[DFT-PBEsol] Au2CNa4Se (#38): V/N = 20.2 Å3/atom
[DFT (LDA)] GeSc4Te7 (#164): V/N = 27.7 Å3/atom
[SevenNet-0 (machine-learned potential)] ClLa4O4P (#12): V/N = 20.6 Å3/atom
[MACE-MPA-0 (machine-learned potential)] Hg2SeTe (#156): V/N = 34.1 Å3/atom
[r2SCAN+D3(BJ)] Al4SSe3 (#156): V/N = 24.0 Å3/atom
[DFT (r2SCAN)] GeN4Si2 (#11): V/N = 11.0 Å3/atom
[CHGNet 0.3.0 (machine-learned potential)] cobalt niobium oxide (CoNbO4) (#65), at 15 GPa: V/N = 9.9 Å3/atom [measured: CoNbO4 (C2/m) at ambient pressure: volume = 11.76 Å³/atom (diffraction)]
[DFT (LDA)] MgAu2PbSn2 intermetallic (#160): V/N = 23.9 Å3/atom
[DFT-PBEsol] Na3As (P63/mmc): V/N = 24.8 Å3/atom [measured: volume = 25.17 Å³/atom (diffraction)]
[DFT-PBEsol] Ti5Te2Se2 (C2/m), -3.6% biaxial strain in the (100) plane: V/N = 18.1 Å3/atom
[MACE-MPA-0+D3(BJ) (machine-learned potential)] tin silicide (Sn9Si7) (#8), +3.6% biaxial strain in the (001) plane: V/N = 28.1 Å3/atom
[PET-MAD-S 1.6 (machine-learned potential)] potassium trisulfide (#36): V/N = 27.2 Å3/atom [measured: volume = 27.08 Å³/atom (diffraction)]
[DFT-PBEsol] ruthenium bismuth iron oxide (RuBiFe2O6) (#146) (remark: not the ground state): V/N = 11.1 Å3/atom
[vdW-DF2] barium bismuth tantalum oxide (Ba2BiTaO6) (#25), +1.5% biaxial strain in the (100) plane: V/N = 19.5 Å3/atom
[DFT (LDA)] copper tin oxide (CuSnO2) (#99): V/N = 13.7 Å3/atom
[DFT-PBE] AlInNSb (#156): V/N = 22.2 Å3/atom
[SevenNet-l3i5 (machine-learned potential)] thallium copper iodide (TlCuI3) (#194): V/N = 34.3 Å3/atom
[DFT (LDA)] magnesium cadmium zinc sulfide (MgCdZn4S6) (#160), -1% biaxial strain in the (11-20) plane: V/N = 19.8 Å3/atom
[MACE-MPA-0+D3(BJ) (machine-learned potential)] Ga8S3Se5 (#156): V/N = 23.7 Å3/atom
[DFT-PBEsol] cubic perovskite CsCdF3 (Pm-3m): V/N = 17.8 Å3/atom
[MACE-MPA-0 (machine-learned potential)] tantalum vanadium sulfide (TaVS5) (#107), at 0.5 GPa: V/N = 32.2 Å3/atom
[PET-OMAD-S (machine-learned potential)] As2BGa (#160), +1.5% biaxial strain in the (0001) plane: V/N = 18.4 Å3/atom
[Stillinger-Weber (force field)] cadmium mercury zinc selenide (CdHgZn2Se4) (#156), +1% biaxial strain in the (0001) plane: V/N = 25.5 Å3/atom
[MACE-MPA-0 (machine-learned potential)] YFe2B2 (I4/mmm), -1.5% biaxial strain in the (100) plane: V/N = 12.2 Å3/atom
[PET-OMat-S (machine-learned potential)] Sr2AlTaO6 (C2/m), -1.5% uniaxial strain along [010] (remark: doubtful): V/N = 12.1 Å3/atom
[DFT (LDA)] As3Bi3Ga5In (#156): V/N = 27.2 Å3/atom
[CHGNet 0.3.0 (machine-learned potential)] CuAl2 (Amm2), at 1.5 GPa: V/N = 16.2 Å3/atom [measured: CuAl2 (I4/mcm) at ambient pressure: volume = 14.96 Å³/atom (diffraction)]
[DFT-PBEsol] cubic vanadium monoxide: V/N = 8.8 Å3/atom [measured: volume = 8.74 Å³/atom (diffraction)]
[DFT (LDA)] Ti2NiCu intermetallic (#11): V/N = 13.0 Å3/atom
[DFT-PBE] tantalum tungsten nitride (TaWN2) (#44): V/N = 10.6 Å3/atom
[SevenNet-0 (machine-learned potential)] SnGe2Si5 (R3m): V/N = 22.7 Å3/atom
[DFT-PBEsol] Sr6CN2Te (P4/mmm): V/N = 25.3 Å3/atom